Q: What does GFN1-xTB (tight binding) give for SnGe [P63/mmc] (at 4.5 GPa)?
A: The mean atomic volume is 20.3 A^3/atom.

Task: estimate the PBE result for NaLiNb<sub>2</sub>Se<sub>6</sub> [R32] (remark: doubtful).
Answer: density of states within about 0.2 eV of the Fermi energy 0.210 states/eV per atom

Q: What does vdW-DF-cx give for β-ZrNCl (under 3 GPa)?
A: The mean atomic volume is 16.2 A^3/atom.
In experiments on ZrNCl (R-3m) at ambient pressure, the volume is 17.29 Å³/atom (diffraction).

Q: What does LDA give for W2Mo [Cmme] (+2.4% biaxial strain in the (001) plane)?
A: The density of states within about 0.2 eV of the Fermi energy is 0.515 states/eV per atom, the strain energy E<sub>s</sub> is 27.36 meV per atom and the avg. in-plane stress (+ = tension) is 11.69 GPa.

Q: What does PBEsol give for AuGa3 [Amm2]?
A: The density of states within about 0.2 eV of the Fermi energy is 0.354 states/eV per atom and the average electron speed at the Fermi level is 10.47 10⁵ m/s.

Task: estimate the TPSS result for KLaTi<sub>2</sub>O<sub>6</sub> [P4/mmm] (remark: doubtful).
Answer: m<sub>e</sub>* 0.61 m_0

Task: estimate the PBEsol result for Ba<sub>3</sub>ZrPb<sub>2</sub>O<sub>9</sub> [P-3m1].
Answer: elastic stiffness c33 223.8 GPa and elastic stiffness c44 82.30 GPa

Task: estimate the PBE0 result for ordered In<sub>0.25</sub>Ga<sub>0.75</sub>P [P-4m2].
Answer: calculated band gap 2.93 eV

Q: What does PBEsol give for HfVN<sub>2</sub> [P4/mmm] (alternating spin-up and spin-down (110) planes)?
A: The calculated band gap is 0.00 eV.

Q: What does GLLB-SC give for ordered Si<sub>0.5</sub>Ge<sub>0.5</sub> [C2/m] (ε<sub>biax</sub> = +0.75% in the (100) plane)?
A: The hole effective mass m<sub>h</sub>* harmonically averaged over directions is 0.143 m_0.

Task: estimate the optB88-vdW result for Cd<sub>3</sub>STe<sub>2</sub> [Cm] (under 2 GPa).
Answer: mean atomic volume 31.4 A^3/atom

Task: estimate the RPBE result for Ga<sub>6</sub>AlP<sub>3</sub>As<sub>4</sub> [R3m] (+2% equibiaxial strain in (0001), other strain components zero).
Answer: m<sub>e</sub>* 0.17 m_0